Simulation summary

tantalum dioxide [#141]; PBE; mean atomic volume: 12.0 Å^3/atom; vs expt.: TaO2 (I41/a): volume = 11.31 Å³/atom (diffraction)
SC16 gallium arsenide [#205]; r2SCAN+D3(BJ); mean atomic volume: 20.8 Å^3/atom; vs expt.: GaAs (F-43m): volume = 22.59 Å³/atom (diffraction)
AgSrSF [#129], -1.2% uniaxial deformation along [001]; PET-OMAD-S (machine-learned potential); mean atomic volume: 18.1 Å^3/atom
InAgAu [#194]; PBEsol; mean atomic volume: 18.4 Å^3/atom
Ni<sub>2</sub>Zr [#227]; RPBE; mean atomic volume: 14.5 Å^3/atom; vs expt.: volume = 13.78 Å³/atom (diffraction)
HfWS<sub>4</sub> [#187]; PBE+D3(BJ); mean atomic volume: 19.3 Å^3/atom
CoMnF<sub>4</sub> [#35]; PBE; mean atomic volume: 12.7 Å^3/atom
AuInO [#67], (001) biaxial strain, ε = -0.75%; MACE-MPA-0 (machine-learned potential); mean atomic volume: 21.5 Å^3/atom
SnSi5C6 [P3m1], -0.75% biaxial strain in the (10-10) plane; PET-MAD-S 1.6 (machine-learned potential); mean atomic volume: 11.2 Å^3/atom
FeCrLa<sub>2</sub>O<sub>6</sub> [#14]; PBE+U; mean atomic volume: 12.4 Å^3/atom
ZnMg<sub>4</sub>O<sub>5</sub> [#166]; PBE; mean atomic volume: 9.7 Å^3/atom
Cs<sub>2</sub>PNO<sub>6</sub> [#6], (100) biaxial strain, ε = +1%; PBEsol; mean atomic volume: 22.5 Å^3/atom
TiHfN<sub>2</sub> [#156]; PBEsol; mean atomic volume: 10.4 Å^3/atom
Cs3LuV2O8 [P-3m1]; PBE+U; mean atomic volume: 19.5 Å^3/atom
Cu<sub>4</sub>Hf<sub>3</sub>Ge<sub>2</sub> [#189]; LDA; mean atomic volume: 14.7 Å^3/atom
α-nickel(II) sulfide; r2SCAN+rVV10; mean atomic volume: 13.0 Å^3/atom; vs expt.: volume = 13.60 Å³/atom (diffraction)
Ti4AlCN4 [R3m]; GFN1-xTB (tight binding); mean atomic volume: 8.8 Å^3/atom
CaBa<sub>2</sub>TeO<sub>6</sub> [#225], under 12 GPa pressure; r2SCAN+SOC; mean atomic volume: 13.7 Å^3/atom
Zn<sub>2</sub>ScSe<sub>3</sub>F [#187], under 2 GPa pressure; PBEsol; mean atomic volume: 16.7 Å^3/atom
GeSe [P63mc], at 2 GPa; PET-OMat-S (machine-learned potential); mean atomic volume: 27.7 Å^3/atom; vs expt.: GeSe (Pnma) at ambient pressure: volume = 22.91 Å³/atom (diffraction)
MgSO4 [Cmcm]; MACE-MPA-0 (machine-learned potential); mean atomic volume: 11.5 Å^3/atom; vs expt.: volume = 10.96 Å³/atom (4 K, diffraction)
Al<sub>2</sub>Ir [#123], +1% uniaxial deformation along [110]; MACE-MPA-0 (machine-learned potential); mean atomic volume: 17.1 Å^3/atom
In<sub>2</sub>AuPd<sub>2</sub>Ag [#156], (11-20) biaxial strain, ε = +1.6%; PBEsol; mean atomic volume: 17.3 Å^3/atom
In3GaN4 [Cm], +1.2% biaxial strain in the (001) plane; GFN1-xTB (tight binding); mean atomic volume: 16.3 Å^3/atom
AlMoCo6 [P-6m2], +0.8% biaxial strain in the (11-20) plane; SevenNet-l3i5 (machine-learned potential); mean atomic volume: 11.5 Å^3/atom
NiSnAs2 [R3m], -2% uniaxial strain along [11-20]; PET-OMAD-S (machine-learned potential); mean atomic volume: 22.3 Å^3/atom
zinc-blende magnesium telluride; CHGNet 0.3.0 (machine-learned potential); mean atomic volume: 34.4 Å^3/atom; vs expt.: MgTe (P63mc): volume = 33.00 Å³/atom (diffraction)
Sn<sub>2</sub>CuAuNi<sub>4</sub> [#38]; PET-OMat-S (machine-learned potential); mean atomic volume: 14.2 Å^3/atom
alpha-Si3N4 [P31c], -2% biaxial strain in the (0001) plane; GFN1-xTB (tight binding); mean atomic volume: 11.1 Å^3/atom; vs expt.: unstrained Si3N4 (P31c): volume = 10.49 Å³/atom (diffraction)
GaInN2 [R-3m], -2.4% biaxial strain in the (0001) plane; GFN1-xTB (tight binding); mean atomic volume: 12.3 Å^3/atom
α-bismuth triborate; PBE (remark: doubtful: it relaxed to a cell whose proportions differ from the given one's by over 8%); mean atomic volume: 12.4 Å^3/atom; vs expt.: volume = 11.13 Å³/atom (diffraction)
B2 PdMn; r2SCAN (remark: not the ground state); mean atomic volume: 15.0 Å^3/atom; vs expt.: volume = 15.63 Å³/atom (diffraction)